First-principles data

Task: estimate the mBEEF result for PbCdF4 in P4/mmm (P = 5 GPa).
Answer: hole effective mass (harmonic mean over directions) 2.354 m₀

Task: estimate the HSE06+D3 result for SiBiTe3 in R-3.
Answer: lattice parameter a 7.278 Å, lattice parameter c 22.07 Å, mass per unit volume 6.099 g/cc and mean NN distance 2.598 Å
Experimentally, it has a = 7.27, c = 21.343 Å (powder X-ray diffraction).

Q: What does SevenNet-l3i5 (machine-learned potential) give for Mg6Rh4ZnCdSi4 in Cm (remark: without LO-TO splitting)?
A: The highest phonon wavenumber at q = 0 (without LO–TO splitting) is 308 cm^-1.

Task: estimate the r²SCAN+rVV10 result for Ta6MoW4Ir in Imm2.
Answer: electronic DOS in a window of about ±0.4 eV centered on the Fermi energy 0.486 states/eV per atom

Q: What does HSE06 give for LaTaO4 in I41/a (P = 20 GPa)?
A: The theoretical lowest direct bandgap is 6.295 eV.

Q: What does BLYP give for Mg5ZnSe3Te3 in P3m1 (-0.75% (11-20) biaxial strain)?
A: The V/N is 31.2 Å³/atom.

Task: estimate the PET-MAD-S 1.6 (machine-learned potential) result for zinc-blende BP in F-43m.
Answer: V/N 11.7 Å³/atom
When it is measured, the volume is 11.77 Å³/atom (diffraction).

Task: estimate the HSE06+D3 result for urea (CH4N2O) in P-421m.
Answer: theoretical lowest direct bandgap 6.692 eV and hole effective mass (harmonic mean over directions) 4.707 m₀
In the lab, CH4N2O (P-421m) shows an optical gap of 6.18 eV (optical data).

Q: What does MACE-MPA-0 (machine-learned potential) give for Hf3Ti3CoSeS in P-6?
A: The arithmetic mean of the Voigt and Reuss shear moduli is 55.82 GPa, the Hill-averaged Young's modulus is 147.6 GPa, the elastic stiffness c11 is 196.4 GPa, the elastic stiffness c12 is 94.33 GPa, the elastic stiffness c13 is 114.1 GPa and the elastic stiffness c33 is 213.1 GPa.

Task: estimate the HSE03 result for BaGe4O9 in P321 (-1.6% (11-20) biaxial strain).
Answer: theoretical lowest direct bandgap 4.990 eV

Q: What does PBEsol+D3(BJ) give for BaSrO4 in C2/m (P = 16 GPa)?
A: The theoretical lowest direct bandgap is 2.240 eV.

Task: estimate the SevenNet-l3i5 (machine-learned potential) result for Zn2OSe in P4/nmm.
Answer: V/N 15.4 Å³/atom

Task: estimate the HSE06 result for V3B2 in P4/mbm (-0.8% (001) biaxial strain).
Answer: theoretical Eg 0.00 eV
Experiment gives unstrained V3B2 (P4/mbm) a band gap of 0 eV (metallic, no gap).

Task: estimate the PBEsol result for Zr2Fe2GeSb in I-42d (without spin polarization).
Answer: V/N 17.6 Å³/atom

Q: What does r2SCAN give for RhCu7 in P-6m2 (P = 10 GPa)?
A: The V/N is 12.3 Å³/atom.

Q: What does r2SCAN give for Hf3Mn4Al in R-3m?
A: The elastic stiffness c13 is 78.21 GPa, the elastic stiffness c33 is 225.6 GPa, the elastic stiffness c44 is 61.25 GPa, the largest single-site spin moment (m_max) is 3.488 μ_B, the ν (Hill average) is 0.305 and the longitudinal sound speed in the polycrystalline material is 4.426 km/s.